At the r²SCAN+rVV10 level, MgInBr3 (space group Pm-3m) shows an atomic volume of 29 Å^3/atom. When MgInBr3 (Pnma) is measured, the volume is 28.69 Å³/atom (diffraction).
At the HSE06 hybrid DFT level, B3 BeTe shows a theoretical band gap of 2.7 eV. Experimentally, it has a band gap of 2.8 eV (indirect).
At the HSE06 hybrid DFT level, LiAgMnS2 (space group Fdd2) (remark: from a coarse k-mesh) shows a mean altermagnetic spin-splitting energy calculated with the HSE06 hybrid functional of 0.075 eV.
According to r2SCAN meta-GGA, ordered Hg0.5Cd0.5O (space group Cmcm) has an E_f of -0.8 eV atom⁻¹.
At the r2SCAN meta-GGA level, Mg5Fe2H12 (space group Cm) shows a ρ_calc of 2.61 g/cm^3, a signed distance to the hull of all other phases (positive above) of 65 meV atom⁻¹ and a cohesive energy per atom of 2.65 eV atom⁻¹.
At the r2SCAN meta-GGA level, Eu6In2HCl (space group Fm-3m) shows an E_f of -0.7 eV atom⁻¹.
According to r²SCAN+rVV10, Hg2SiTe4 (space group I-42m) has an atomic volume of 33 Å^3/atom.
At the r2SCAN meta-GGA level, Ba2Mn2BiAs3 (space group Imm2) shows a theoretical band gap of 0.1 eV.
At the DFT (PBE) level, Hf2Ir5AlB2 (space group P4/mbm) shows a ρ_calc of 16.43 g/cm^3, a signed distance to the hull of all other phases (positive above) of 57 meV atom⁻¹, a cohesive energy per atom of 7.38 eV atom⁻¹ and a DOS at the Fermi level of 0.35 per eV per atom.
At the r2SCAN meta-GGA level, CsTaWO6 (space group Imma) shows an E_f of -2.7 eV atom⁻¹.
According to r²SCAN+D4, (PCl4)(SO3Cl) (space group R3) has an atomic volume of 24 Å^3/atom.
According to DFT (PBE), LaPd2Zn (space group Cmcm) has an incompressibility of 89 GPa.
According to r2SCAN meta-GGA, double perovskite Ba2ScNbO6 has a driving force (−ΔE) for reaction with solid Si of 1.00 eV per Si atom and a first-step mass gain due to Si uptake of 10.2 %.
At the r2SCAN meta-GGA level, VMoB2 (space group Amm2) shows an E_f of -0.7 eV atom⁻¹.
According to r²SCAN+rVV10, Ba2MgCl6 (space group I4/mmm) has a total magnetic moment per atom of 0.0 μB/atom.
According to r2SCAN meta-GGA, NaUN2 (space group R-3m) has an E_f of -1.3 eV atom⁻¹.
At the HSE06 hybrid DFT level, NiMnS2 (space group P-3m1) shows a maximum atomic magnetic moment μ_max of 4.37 μB, a magnetic polarization J of 0.55 T and an E(lowest non-FM order) − E(FM) of 64 meV per magnetic atom.
According to PBEsol+DMFT at 600 K with a fixed double counting, Ti4As3 (space group I-43d) has a minimum of the magnetic-ion character at the VBM and at the CBM (DMFT, 0 if gapless or if the gap is set by a wide band) of 0.0 %.
According to HSE06 hybrid DFT, In2ThBr6 (space group C2/c) has a theoretical minimum vertical gap between the valence and conduction bands of 3.60 eV.
According to r2SCAN meta-GGA, Fe5Co4Si3 (space group P-3m1) has an E_f of -0.4 eV atom⁻¹.
According to DFT (PBE), MnO2 (space group C2/m) has an atomic volume of 9 Å^3/atom. In the lab, MnO2 (P42/mnm) shows a volume of 9.30 Å³/atom (diffraction).
According to r²SCAN+U, FeO(OH) (space group Pnma) has an E_f of -1.4 eV atom⁻¹. When it is measured, the formation enthalpy is -133.6 kcal/mol (α, goethite).
At the r²SCAN+rVV10 level, Li4Ag2Sn (space group C2/m) shows an E_f of -0.2 eV atom⁻¹.
At the r²SCAN+rVV10 level, MnSbF5 (space group P-1) shows a total magnetic moment per atom of 0.0 μB/atom.
According to r2SCAN meta-GGA, Th9Ni2As9 (space group I4/mmm) has a total magnetic moment per atom of 0.0 μB/atom.
According to r²SCAN+rVV10, Cs3Ag3Bi2 (space group I-43m) has an E_f of -0.2 eV atom⁻¹.
According to r2SCAN meta-GGA, V2AlB2 (space group Cmmm) has an incompressibility of 206 GPa.
At the r²SCAN+U level, KNiCoF6 (space group P4mm) shows a ρ_calc of 3.68 g/cm^3.
According to r²SCAN+rVV10, Al2TiSnO6 (space group P-3) has an E_f of -2.9 eV atom⁻¹.
According to r2SCAN meta-GGA, Pd2GaSn (space group P2_1/m) has a ρ_calc of 9.41 g/cm^3, a signed distance to the hull of all other phases (positive above) of 57 meV atom⁻¹, a cohesive energy per atom of 4.10 eV atom⁻¹ and a DOS at the Fermi level of 0.34 per eV per atom.
According to HSE06 hybrid DFT, NaY(CO3)2 (space group R3m) has a total magnetic moment per atom of 0.0 μB/atom.
At the DFT (PBE) level, LuThMn2C2 (space group P4_222) shows an atomic volume of 16 Å^3/atom.